Calculated properties

rSCAN gives Ta$_{2}$NbSi$_{6}$ (No. 21) (-1% biaxial strain parallel to (001)) a theoretical E$_{g}$ of 0.0 eV. DFT-PBEsol gives mercuric sulfide (No. 186) (+0.75% biaxial strain parallel to (0001)) a theoretical E$_{g}$ of 0.0 eV. As measured, unstrained HgS (P3121) has a band gap of 2.1 eV (red form). GW (G0W0 from PBEsol) predicts that ordered In$_{0.5}$Al$_{1.5}$O$_{3}$ (No. 6) has a theoretical E$_{g}$ of 3.7 eV. DFT-PBEsol gives B$_{2}$NP (No. 8) a theoretical E$_{g}$ of 0.7 eV. HSE06@PBE gives ordered In$_{0.5}$Ga$_{0.5}$N (No. 31) (-2% strain applied along the [010] axis) a theoretical E$_{g}$ of 1.4 eV. In the lab, In0.5Ga0.5N (alloy, wurtzite, P63mc) shows a band gap of 1.75 eV (film, 295 K, optical absorption). DFT-PBE predicts that Mn2SbPb (P-6m2) (+1% biaxial strain in the (0001) plane) has a theoretical E$_{g}$ of 0.0 eV. HSE06@PBE gives a 2D sheet of yttrium sesquisulfide a theoretical E$_{g}$ of 3.6 eV. DFT-PBE predicts that ordered Zr$_{0.25}$Hf$_{0.75}$O$_{2}$ (No. 25) has a theoretical E$_{g}$ of 4.6 eV. revPBE predicts that Mn$_{3}$PtPdNi (No. 25) (remark: not the ground state) has a theoretical E$_{g}$ of 0.0 eV. DFT-PBEsol predicts that InGa2AsSb2 (Cm) (+2.4% uniaxial strain along [100]) has a theoretical E$_{g}$ of 0.0 eV. HSEsol gives YGaAl$_{2}$N$_{4}$ (No. 156) (-1% strain applied along the [0001] axis) a theoretical E$_{g}$ of 3.2 eV. DFT (LDA) gives Ta$_{2}$CP (No. 194) a theoretical E$_{g}$ of 0.0 eV. r²SCAN+rVV10 gives KLaHfTiO$_{6}$ (No. 216) (under 6 GPa) a theoretical E$_{g}$ of 2.9 eV. DFT-PBEsol predicts that normal spinel Mg2TiO4 (Fd-3m) has a theoretical E$_{g}$ of 4.5 eV. DFT-PBEsol predicts that ordered InGa$_{0.5}$Al$_{1.5}$PN$_{2}$ (No. 1) has a theoretical E$_{g}$ of 1.3 eV. DFT-r2SCAN gives LaYSc$_{2}$O$_{6}$ (No. 155) (under 8 GPa) a theoretical E$_{g}$ of 4.6 eV. DFT-PBE predicts that Ba$_{3}$ZrSn$_{2}$O$_{9}$ (No. 164) has a theoretical E$_{g}$ of 2.9 eV. DFT (LDA) predicts that ordered Ga$_{0.5}$Al$_{0.5}$Se$_{0.75}$S$_{0.25}$ (No. 156) (under 3 GPa) has a theoretical E$_{g}$ of 0.6 eV. DFT-HSE06 predicts that ordered W$_{0.75}$Mo$_{0.25}$Se$_{1.25}$Te$_{0.75}$ (No. 156) has a theoretical E$_{g}$ of 0.9 eV. DFT (LDA) gives rock-salt TiN (Fm-3m) (+3% biaxial strain in the (110) plane) a theoretical E$_{g}$ of 0.0 eV. When unstrained TiN (rock-salt (B1), Fm-3m) is measured, the band gap is 0 eV (a metal, no gap). RPBE predicts that PTaO4 (Cmmm) has a theoretical E$_{g}$ of 0.0 eV. DFT-PBE gives Cu3Au-type PtNi$_{3}$ a theoretical E$_{g}$ of 0.0 eV. DFT-PBEsol predicts that Ru$_{3}$NiSi$_{4}$ (No. 6) has a theoretical E$_{g}$ of 0.0 eV. PBE0@PBE predicts that LiBiO$_{2}$ (No. 99) (+1.5% biaxial strain parallel to (100)) has a theoretical E$_{g}$ of 2.8 eV.